DFT results

DFT (PBE) gives the (110) surface of anatase TiO2 (I41/amd) (5.4 Å film) an ionization potential (IP) of 7.25 eV. In experiments on TiO2 (anatase, I41/amd), the ionisation energy is 7.3 eV (valence band maximum relative to vacuum).
DFT (PBEsol) predicts that a neutral Te-on-Re antisite (Te_Re) in ReSTe (I-4m2, tetragonal) (24-site supercell) has a mean outward displacement of first-shell atoms from the defect site of -0.142 Å and a largest atomic shift in the host crystal of 0.434 Å.
DFT (PBEsol) predicts that Heusler-type Mn3Si (remark: doubtful) has an electronic density of states near the Fermi level (within about 0.4 eV) of 0.859 states/eV per atom, a spin polarization near the Fermi level of 69.32 % and a maximum local spin moment of 2.239 μB. As measured, Mn3Si (Fm-3m) has an ordered moment of 1.72 μB (DO3, for Mn, B site).
PBE+D3 predicts that N at the O position (N_O) in tetragonal GeO2 (1/16 substitution) (remark: doubtful: it includes the strain energy of another functional's geometry) has an energy of substitution of 3.92 eV.
DFT (PBEsol) predicts that Sc5AlN6 (C2/m, monoclinic) has a calculated ε(lowest unoccupied) − ε(highest occupied) of 0.128 eV.
HSE06@PBE gives a (010)-oriented BiSeI surface (Pnma, orthorhombic) (8.5 Å thick layer) an EA of 3.72 eV. As measured, BiSeI (Pnma) has an electron affinity of 4.1 eV (film, UPS ionisation energy minus the measured optical gap).
DFT (PBE) predicts that an ultrathin sheet of WTiTe4 has an enthalpy of formation of -0.22 eV atom⁻¹.
HSEsol gives an ultrathin sheet of ordered Ge0.5Si0.5CrTe3 (R3, rhombohedral) (1-layer) an ionization potential (IP) of 5.29 eV.